Formula; Space group; Case; Method; Remark; Result; experiment
trigonal Pb₂Sn₂CdTe₅; P3m1, trigonal; -; PBEsol; -; electron band mass 0.17 mₑ; -
rhombohedral CsTlO₂; R3̄m, rhombohedral; -2.25% biaxial strain in the (0001) plane; r²SCAN; without LO-TO splitting; top zone-centre optical mode 431 cm-1; -
Fr6O2IBr; P-6m2; -; r²SCAN; doubtful; hole effective mass (harmonic mean over directions) 4.191 mₑ; -
orthorhombic CrNi₅; Cmmm, orthorhombic; -; PBEsol; -; "density of states N(E) averaged over approximately EF ± 0.2 eV 1.481 states/eV per atom; spin polarisation near the Fermi level 18.39 %; Hill shear modulus 111.1 GPa; polycrystalline Young's modulus (Hill) 287.7 GPa; maximum site-projected spin moment 1.168 Bohr magnetons; polycrystalline Poisson's ratio ν (Hill average) 0.294"; -
tetragonal ZrPtAg; I4mm, tetragonal; on the lattice of TiPtAg; LDA; -; calculated E_gap 0.00 eV; -
Fe3Ag3O4; R-3m; -; PET-OMat-S (machine-learned potential); "not the ground state; without LO-TO splitting"; top zone-centre optical mode 624 cm-1; -
orthorhombic GaB₂As₃; Imm2, orthorhombic; -; PBEsol; -; average volume per atom 16.3 Å3/atom; -
rhombohedral IGZO (InGaZnO₄); R3m, rhombohedral; -1% biaxial strain in the (0001) plane; r²SCAN; -; "directionally averaged lattice thermal conductivity κL at room temperature 25.52 W/(m K); lattice thermal conductivity κ⊥ (normal to c) at room temperature 28.39 W/(m K); κL,c(300 K) 19.79 W/(m K); mean phonon thermal conductivity κph at room temperature, excluding phonon-isotope scattering 26.16 W/(m K)"; -
hexagonal-diamond germanium; -; -; PBEsol; -; average volume per atom 23.0 Å3/atom; Ge (Fd-3m): volume 22.63 Å³/atom (diffraction)
monoclinic HfVSi₂O₇; C2, monoclinic; at 4.5 GPa; HSE06; -; "unit-cell edge length a 6.476 Å; cell parameter along the b axis 8.422 Å; unit cell dimension c 4.678 Å; density 5.289 g/cm3; average nearest-neighbour interatomic distance 1.698 Å; minimum first-shell distance around Si 1.595 Å"; -
MgAg2SnS4; I-4; -; LDA; -; average volume per atom 22.4 Å3/atom; -
trigonal HfZrS₂Te₂; P3̄m1, trigonal; -; rVV10; without LO-TO splitting; top zone-centre optical mode 296 cm-1; -
2H-SiC; P63mc; +2.4% shear strain between [11-20] and [1-100]; r²SCAN; -; lowest zone-centre optic mode frequency (negative when imaginary) 269.6 cm-1; -
monoclinic lead titanate (PbTiO₃); P2₁/m, monoclinic; -; r2SCAN-L; -; average volume per atom 15.3 Å3/atom; PbTiO3 (P4mm): volume 12.63 Å³/atom (diffraction)
tetragonal B₅N₄As; I4̄m2, tetragonal; -; SevenNet-l3i5 (machine-learned potential); doubtful: it relaxed to a cell whose proportions differ from the given one's by over 8%; "elastic modulus C44 124.7 GPa; polycrystalline Poisson's ratio ν (Hill average) 0.291; empirical-model Hv 20.85 GPa; longitudinal wave velocity of the polycrystalline aggregate 10.43 km s⁻¹; vt (polycrystal) 5.659 km s⁻¹; θD^el 976.9 K"; -
tetragonal Sc₂MgZn; P4/mmm, tetragonal; -; PBEsol; doubtful; average vF 1.998 10⁵ m/s; -
W3MoS7O; Pm; -; rVV10; -; formation energy from the elements -1.02 eV/atom; -
Al3BP3As; Pmm2; -; HSE06; -; calculated E_gap 1.42 eV; -
orthorhombic AlInGa₂As₃Sb; Amm2, orthorhombic; -; PBEsol; -; formation energy from the elements -0.20 eV/atom; -
Sc4Mo4Sn3Ge; I4mm; on the lattice of Sc4Nb4Sn3Ge; r²SCAN; -; density of states N(E) averaged over approximately EF ± 0.4 eV 0.820 states/eV per atom; -
Ba4Au2AsP; P2/m; -; r²SCAN; -; formation energy from the elements -1.07 eV/atom; -
monoclinic YClBr₂; C2/m, monoclinic; +1.5% biaxial strain in the (001) plane; HSE06+D3; -; "calculated Eg^dir 5.394 eV; strain energy per atom 1.628 meV per atom; mean biaxial stress (tension positive) 0.550 GPa"; -
Hf2SnS2Se4; P3m1; -; MACE-MPA-0+D3(BJ) (machine-learned potential); without LO-TO splitting; top zone-centre optical mode 311 cm-1; -
BiGaO3; Cm; -1% biaxial strain in the (001) plane; r²SCAN; -; "strain energy per atom 1.941 meV per atom; mean biaxial stress (tension positive) -2.370 GPa"; -